DFT results

At the DFT-PBEsol level, Bi2RuLiO6 (R3) (remark: not the ground state) shows a V/N of 12.3 A^3/atom.
At the hybrid DFT (HSE06) level, Cu4Sb (I4/m) shows a V/N of 14.2 A^3/atom.
According to AM05, VNiCoSi3 (I2_12_12_1) has a V/N of 12.8 A^3/atom.
At the DFT (r2SCAN) level, Ru2AgCu5 (P4/mmm) shows a V/N of 12.9 A^3/atom.
At the DFT (LDA) level, PNSe (I212121) shows a V/N of 18.5 A^3/atom.
According to DFT (LDA), SbPO4 (antimony phosphate) (Cmcm) has a V/N of 12.9 A^3/atom.
At the DFT (r2SCAN) level, Al2In3PAs4 (R3m) shows a V/N of 25.6 A^3/atom.
At the hybrid DFT (HSE06) level, AlNbO4 (aluminum niobate) (F-43m) shows a V/N of 23.4 A^3/atom.
According to BLYP, AlY3N (Pm-3m) (biaxial ε∥ = +0.8%, (111) plane) has a V/N of 23.0 A^3/atom.
According to hybrid DFT (HSE06), ZnCaN (P4_2/mmc) has a V/N of 16.6 A^3/atom.
At the r2SCAN+D3(BJ) level, Cd2Be2Se3S (Cm) shows a V/N of 21.1 A^3/atom.
At the r2SCAN+rVV10 level, GeTe (germanium telluride) (I4/m) shows a V/N of 34.3 A^3/atom. Experimentally, GeTe (Fm-3m) has a volume of 27.16 Å³/atom (diffraction).
According to DFT-PBEsol, Al4GaN5 (Imm2) has a V/N of 10.7 A^3/atom.
According to r2SCAN+D3(BJ)-ATM+SOC, CuAuRb2Se2 (C2/m) (uniaxially strained by +2% along [001]) has a V/N of 33.6 A^3/atom.
At the hybrid DFT (HSE06) level, InGaAl4N3P3 (Cm) (+3% uniaxial strain along [100]) shows a V/N of 16.0 A^3/atom.
At the hybrid DFT (HSE06) level, Mg3WAs3 (Cmcm) shows a V/N of 19.9 A^3/atom.
According to DFT-PBEsol, PbCo2Ge2 (P-3m1) has a V/N of 15.9 A^3/atom.
At the SevenNet-0 (machine-learned potential) level, Pb3MgSe2Te2 (R3m) (-1% biaxial strain in the (10-10) plane) shows a V/N of 29.9 A^3/atom.
According to vdW-DF-C09, In5P3Sb2 (I-4m2) has a V/N of 29.5 A^3/atom.
According to WC, SbInF6 (R-3) has a V/N of 15.8 A^3/atom.
According to DFT (LDA), In2CoPd (Fm-3m) has a V/N of 15.5 A^3/atom.
According to DFT-PBEsol, AlCuFe (P4/nmm) has a V/N of 11.9 A^3/atom.
According to rMS-RPBEl, MgNiPtZn (F-43m) has a V/N of 13.8 A^3/atom.
At the hybrid DFT (HSE06) level, GaRbO2 (I-42d) shows a V/N of 16.4 A^3/atom.